{"formula": "Na3Cu3SeS2", "sg": "Cmcm", "xc": "r2SCAN+rVV10 with independent particles and HSE06's gap", "polarization-dependent absorption edge shift [eV]": 2.53, "electronic contribution to the relative permittivity at the independent-particle level": 6.01, "theoretical maximum solar cell efficiency for a film 500 nm thick [%]": 31.5, "linear absorption coefficient at a wavelength of 589 nm [per μm]": 5.47}
{"formula": "InTe", "sg": "R3m", "xc": "r2SCAN+rVV10 with independent particles and HSE06's gap", "polarization-dependent absorption edge shift [eV]": 1.05, "electronic contribution to the relative permittivity at the independent-particle level": 8.97, "theoretical maximum solar cell efficiency for a film 500 nm thick [%]": 24.0, "linear absorption coefficient at a wavelength of 589 nm [per μm]": 2.52}
{"formula": "Ga2SnSe3", "sg": "P63mc", "xc": "r2SCAN+rVV10 with independent particles and HSE06's gap", "polarization-dependent absorption edge shift [eV]": 1.16, "electronic contribution to the relative permittivity at the independent-particle level": 7.69, "theoretical maximum solar cell efficiency for a film 500 nm thick [%]": 19.0, "linear absorption coefficient at a wavelength of 589 nm [per μm]": 1.33}
{"formula": "Ga4As4H4IBr3", "sg": "Pm", "xc": "r2SCAN+rVV10 with independent particles and HSE06's gap", "polarization-dependent absorption edge shift [eV]": 2.04, "electronic contribution to the relative permittivity at the independent-particle level": 5.75, "theoretical maximum solar cell efficiency for a film 500 nm thick [%]": 23.8, "linear absorption coefficient at a wavelength of 589 nm [per μm]": 3.59}
{"formula": "CuO", "sg": "P21/c", "xc": "r2SCAN+U with independent particles and r2SCAN+U's gap", "polarization-dependent absorption edge shift [eV]": 0.14, "electronic contribution to the relative permittivity at the independent-particle level": 7.76, "linear absorption coefficient at a wavelength of 589 nm [per μm]": 15.42, "theoretical maximum solar cell efficiency for a film 30 nm thick [%]": 15.3, "measured": "CuO (C2/c): electronic permittivity 6.45 (polycrystal, ellipsometry)"}
{"formula": "Ca2FeOsO6", "sg": "P21", "case": "gap: own, wavelength: 589, thickness: 50", "xc": "r2SCAN+U with independent particles and r2SCAN+U's gap", "polarization-dependent absorption edge shift [eV]": 0.05, "linear absorption coefficient at a wavelength of 589 nm [per μm]": 25.95, "theoretical maximum solar cell efficiency for a film 50 nm thick [%]": 19.3, "electronic contribution to the relative permittivity at the independent-particle level": 7.16}
{"formula": "Al5Nb3O12", "sg": "P-3c1", "case": "gap: HSE06, wavelength: 589, thickness: 500", "xc": "r2SCAN with independent particles and HSE06's gap", "polarization-dependent absorption edge shift [eV]": 2.10, "linear absorption coefficient at a wavelength of 589 nm [per μm]": 0.00, "theoretical maximum solar cell efficiency for a film 500 nm thick [%]": 8.7, "electronic contribution to the relative permittivity at the independent-particle level": 5.68}
{"formula": "Ba3Nb5O14N", "sg": "Pc", "case": "gap: own, wavelength: 589, thickness: 500", "xc": "r2SCAN with independent particles and r2SCANh's gap", "polarization-dependent absorption edge shift [eV]": 0.85, "linear absorption coefficient at a wavelength of 589 nm [per μm]": 0.00, "theoretical maximum solar cell efficiency for a film 500 nm thick [%]": 7.4, "electronic contribution to the relative permittivity at the independent-particle level": 4.99}
{"formula": "LiMg11HgAu5Al6O24", "sg": "P-1", "xc": "r2SCAN with independent particles and HSE06's gap", "polarization-dependent absorption edge shift [eV]": 2.32, "electronic contribution to the relative permittivity at the independent-particle level": 5.00, "theoretical maximum solar cell efficiency for a film 500 nm thick [%]": 13.5, "linear absorption coefficient at a wavelength of 589 nm [per μm]": 0.00}
{"formula": "ZnAl3ZrN5", "sg": "R3m", "case": "gap: HSE06, wavelength: 589, thickness: 500", "xc": "r2SCAN with independent particles and HSE06's gap", "polarization-dependent absorption edge shift [eV]": 0.29, "linear absorption coefficient at a wavelength of 589 nm [per μm]": 0.00, "theoretical maximum solar cell efficiency for a film 500 nm thick [%]": 0.1, "electronic contribution to the relative permittivity at the independent-particle level": 5.33, "Abbe coefficient": 19.6}
{"formula": "Nb2V4O9", "sg": "P-3c1", "case": "gap: HSE06, wavelength: 633, thickness: 200", "xc": "r2SCAN+U with independent particles and HSE06's gap", "polarization-dependent absorption edge shift [eV]": 0.08, "linear absorption coefficient at a wavelength of 633 nm [per μm]": 34.68, "theoretical maximum solar cell efficiency for a film 200 nm thick [%]": 29.9, "electronic contribution to the relative permittivity at the independent-particle level": 9.69}